Calculated properties

Zn2Au2LaBa (P-3m1) by GGA-PBEsol → density of states within about 0.4 eV of the Fermi level 0.709 states/eV per atom
SnCsF2Br (Cm), neutral F vacancy, supercell size: 35 atoms, reference: pure elements by HSE (remark: doubtful: it includes the strain energy of another functional's geometry) → formation energy 4.8 eV
Au5Mo (Amm2) by r²SCAN → density of states within about 0.4 eV of the Fermi level 0.474 states/eV per atom, spin polarisation near the Fermi level 14.11 %, largest spin moment on one atom 1.109 μB
YK2O6I (Fm-3m) by GGA-PBEsol → volume 14 Å³ per atom
TaNbV2Ni12 (Fmm2) by GGA-PBEsol → formation energy -0.3 eV per atom
Rh4BiP3S4 (R3) by r²SCAN → onset of strong absorption (10 per μm) 1.593 eV, reflectance at 589 nm 49.85 %, refractive index at 589 nm 5.150, extinction coefficient at 589 nm 1.804, refractive index at 193 nm 1.503, extinction coefficient at 193 nm 2.086
NiAu (P4/nmm) by PBEsol+SOC → density of states within about 0.2 eV of the Fermi level 1.060 states/eV per atom, largest orbital moment on one atom, in size 0.044 μB
BiSc3Te2, (001) surface slab, ca. 12 Å thick, in the ordered crystal's own setting by HSE → density of states within about 0.2 eV of the Fermi level 0.619 states/eV per atom
ordered Ta0.875Nb0.125C (P2/m), neutral Ta vacancy (site 3 of 5), 32-atom host supercell by HSE → density of states within about 0.4 eV of the Fermi level 0.238 states/eV per atom
Sn3NbS8 (C2/m) by r²SCAN (remark: doubtful: it includes the strain energy of another functional's geometry) → formation energy -0.6 eV per atom
ScSe2 (P-1) by HISS+SOC → computed smallest direct gap 2.784 eV, hole mass (harmonic mean over directions) 0.439 m_e
Al3PdIr2Zr3 (P-62m) by optB88-vdW → density of states within about 0.2 eV of the Fermi level 0.423 states/eV per atom
(010)-oriented NiHf2Ge2 surface (C2/m), t_film = 3.9 Å by BLYP → work function 4.0 eV
(110)-oriented Pt2Nb surface (Immm), t_film = 11.4 Å by HISS → work function 5.0 eV
ordered FeSi1.75Ge0.25 (Imm2) by WC → computed band gap 0.2 eV
CaZn3RuO6 (R-3c) by GGA-PBEsol → magnetic moment 0.2 μB per atom
ZnCd5S4Te2 (P3m1), P-for-Te substitution (site 2 of 2), substituted fraction x = 1/8 by AM05 (remark: doubtful: the moment doesn't fit the electron count, so bands are partly filled on this k-mesh) → net spin moment of the cell 0.555 μB, largest spin moment on one atom 0.135 μB
Al4P2AsSb (I-4) by PBEsol0 → computed widest gap near the Fermi level 2.399 eV, computed gap between filled and empty levels 2.399 eV
Sc2Zr3Co2 (P-1) by r2SCAN+rVV10 → density of states within about 0.4 eV of the Fermi level 1.079 states/eV per atom
WC-type tantalum nitride, Ti-for-Ta substitution, substituted fraction x = 1/18 by r2SCAN+SOC (remark: doubtful: it includes the strain energy of another functional's geometry) → substitution energy -0.6 eV
K3CdH5 (I4/mcm) by PBEsol+D3 → hole mass (harmonic mean over directions) 1.843 m_e
AlCo2Si, (110) surface slab, slab thickness of about 8 Å, indexed in the ordered cell, Al atoms nearest the surface replaced with Ga by HSE → computed band gap 0.0 eV
InCu3Au2 (P-62m) by r2SCAN+SOC → computed band gap 0.0 eV
PdAu3 (Pmm2) by HSE12s → density of states within about 0.4 eV of the Fermi level 0.240 states/eV per atom
(111)-oriented Ni3Rh surface (Pm-3m), t_film = 8.2 Å by GGA-PBEsol → work function 5.2 eV
TiB (Cmcm) by GGA-PBEsol (remark: doubtful: it relaxed to a cell whose proportions differ from the given one's by over 8%) → volume 10 Å³ per atom; vs measured: TiB (Pnma): volume = 10.67 Å³/atom (diffraction)
Al4RhIr3 (I4/mmm), Zn-for-Al substitution, substituted fraction x = 1/16 by HSE → substitution energy 0.9 eV
BaMgCuAs2 (I-4m2) by mTASK → density of states within about 0.4 eV of the Fermi level 0.457 states/eV per atom
potassium calcium bromide (R-3) by HSE → lattice constant a 7.662 Å, lattice constant c 21.88 Å, density 2.857 g/cm³, mean distance to the nearest neighbour 2.979 Å, shortest distance between two atoms 2.910 Å
GaZn7Ca2 (P-4m2), Au-for-Zn substitution (site 2 of 5), 7.14% Au doping by r2SCAN+SOC → density of states within about 0.4 eV of the Fermi level 0.390 states/eV per atom
NiMo3 (Pm-3n), neutral Ni vacancy, in the molybdenum-rich limit, using a cell of 32 atoms by optB88-vdW (remark: doubtful: it includes the strain energy of another functional's geometry) → formation energy 2.7 eV
CsRbIn2O2 (Cm), (010) surface, 7.1 Å film by r2SCAN+D3(BJ)-ATM (remark: doubtful: the cells may differ in a second way, such as a distortion that only some of them made, so their differences needn't come from the stated change) → ionization energy 3.4 eV